First-principles data

Compound	Space group	Case	Theory	Remark	Result	measured
cubic Br3 Cs1 Tl1	Pm-3m	on the lattice of CsTlCl3	PBE+D3(BJ)	-	density of states within about 0.2 eV of the Fermi level 0.197 states/eV per atom	-
monoclinic Au3 Cu1 Sn4	P2/m	-1.6% biaxial strain in the (010) plane	r2SCAN meta-GGA	-	density of states within about 0.2 eV of the Fermi level 0.314 states/eV per atom; energy relative to the unstrained cell 4.516 meV/atom; mean in-plane stress, positive in tension -2.080 GPa	-
tetragonal Al1 Bi2 Fe1 O6	P4/mmm	-	CHGNet 0.3.0 (machine-learned potential)	without LO-TO splitting	top optical phonon 637 cm-1	-
cubic LaVO3 (lanthanum vanadium trioxide)	Pm-3m	at 2 GPa	GGA-PBEsol	-	density of states within about 0.2 eV of the Fermi level 0.518 states/eV per atom; spin polarisation near the Fermi level 5.23 %; largest spin moment on one atom 0.108 μB	LaVO3 (phase not stated) at ambient pressure: ordered moment = 1.3 μB (for V, C-type antiferromagnetic phase, approximate)
antifluorite K2Se	Fm-3m	-1.5% biaxial strain in the (001) plane	PBEsol+SOC	-	mean electron mass 0.32 m_e	-
rhombohedral GaP (gallium monophosphide)	R-3m	-	GGA-PBE	-	bulk modulus 66 GPa	GaP (F-43m): bulk modulus = 89.3 GPa
rhombohedral elemental antimony	-	+0.75% biaxial strain in the (0001) plane	PW91	doubtful	density of states within about 0.2 eV of the Fermi level 0.078 states/eV per atom	-
orthorhombic Al1 In3 N6 Sc2	Amm2	-	GGA-PBEsol	-	calculated smallest direct gap 1.600 eV	-
rhombohedral Cd1 Co3 Mg2 O6	R3	-	GGA-PBEsol	not the ground state	volume 12.1 Å³/atom	-
orthorhombic Ge1 Mg1 O8 V2	Amm2	-	GGA-PBEsol	doubtful	mean electron mass 1.40 m_e	-
rhombohedral Ba2 Hf1 O6 Zr1	R-3m	on the lattice of Pb2HfZrO6	PBE0	-	calculated smallest direct gap 5.615 eV	-
orthorhombic Ag3 Au1 Cu2 Sn2	Amm2	-	GGA-PBE	-	volume 17.9 Å³/atom	-
hexagonal Mo1 S4 V1	P-6m2	-	WC	-	net moment 0.12 μB/atom	-
hexagonal Mo1 Se4 V1	P-6m2	-	rev-vdW-DF2	-	calculated band gap 0.00 eV	-
rutile (titanium(IV) oxide)	-	-0.75% biaxial strain in the (001) plane	GGA-PBE	-	lowest optical phonon at the zone centre (negative if imaginary) -84.11 cm⁻¹	-
hexagonal Al2 As3 Cr6 Ga1 Mg1	P-6m2	-0.5% biaxial strain in the (0001) plane	PET-OMAD-S (machine-learned potential)	-	volume 13.6 Å³/atom	-
monoclinic ordered In0.5Ga1.5O3	Cm	at 3 GPa	GGA-PBE	-	calculated band gap 1.98 eV	In0.5Ga1.5O3 (alloy): band gap = 4.55 eV (film)
tetragonal Ga2 N5 Sc2 Y1	I-4m2	-	DFT-LDA	doubtful	hole mass (harmonic mean over directions) 1.131 m_e	-
rhombohedral AgNO3 (lunar caustic)	R3c	-	PBE0@PBE	-	calculated band gap 4.05 eV	-
GdCo2	F-43m	-	PET-OMat-S (machine-learned potential)	-	energy of formation -0.15 eV/atom	-
TaMnSi	P-62m	-	PET-OMat-S (machine-learned potential)	-	energy of formation -0.58 eV/atom	-
rhombohedral In1 O3 Sc1	R3c	-	MACE-MPA-0 (machine-learned potential)	-	bulk modulus 162 GPa	-
rocksalt lead monoselenide	Fm-3m	-	DFT-LDA	-	Poisson's ratio (Hill average) 0.264; longitudinal speed of sound in a polycrystal 3.497 km/s; transverse speed of sound in a polycrystal 1.981 km/s; elastic Debye temperature 215.4 K	Poisson's ratio = 0.291 (isotropic average of measured elastic constants), longitudinal speed of sound = 3.22 km/s (NaCl type), transverse speed of sound = 1750 m/s (300 K, ultrasonic pulse-echo), Debye temperature = 138 K (200 K, calorimetric)
Ge2Ga2Se5	P-3m1	at 4 GPa	rev-vdW-DF2	-	density of states within about 0.2 eV of the Fermi level 0.186 states/eV per atom	-
orthorhombic Mg1 O2 Sn1	Imma	+3% biaxial strain in the (001) plane	rev-vdW-DF2	-	lattice constant a 5.686 Å; lattice constant b 5.742 Å; lattice constant c 8.483 Å; density 4.197 g/cm³; mean distance to the nearest neighbour 2.093 Å; shortest distance from O to its first shell of neighbours 2.037 Å	-
K2PdC2	P-3m1	-	r2SCAN+D3(BJ)-ATM	-	elastic constant C33 268.7 GPa; elastic constant C44 6.22 GPa; Poisson's ratio (Hill average) 0.315	-
tetragonal Ag1 Cu1 In4	I422	+3% uniaxial strain along [001]	vdW-DF-C09	-	density of states within about 0.2 eV of the Fermi level 0.393 states/eV per atom; energy relative to the unstrained cell 2.175 meV/atom; uniaxial stress, positive in tension 0.931 GPa	-
wurtzite gallium mononitride	-	-	GW (G₀W₀@PBE)	-	calculated smallest direct gap 2.821 eV	band gap = 3.4 eV (bulk)
S1 Te1 Ti1	-	nanosheet, +1% uniaxial strain along a shortest lattice vector	PET-OMat-S (machine-learned potential)	-	energy relative to the unstrained cell 0.473 meV/atom; uniaxial stress, positive in tension 0.425 N/m	-
delafossite CuInO2	R-3m	-3% uniaxial strain along [0001]	GGA-PBE	-	lowest optical phonon at the zone centre (negative if imaginary) 119.8 cm⁻¹	-
hexagonal ordered Pd2Ge0.5Sn0.5	P-6m2	-	MACE-MPA-0 (machine-learned potential)	without LO-TO splitting	top optical phonon 210 cm-1	-
tetragonal Au1 Ni2 Sn1	P4/mmm	+1.2% biaxial strain in the (001) plane	PET-OMat-S (machine-learned potential)	-	volume 14.9 Å³/atom	-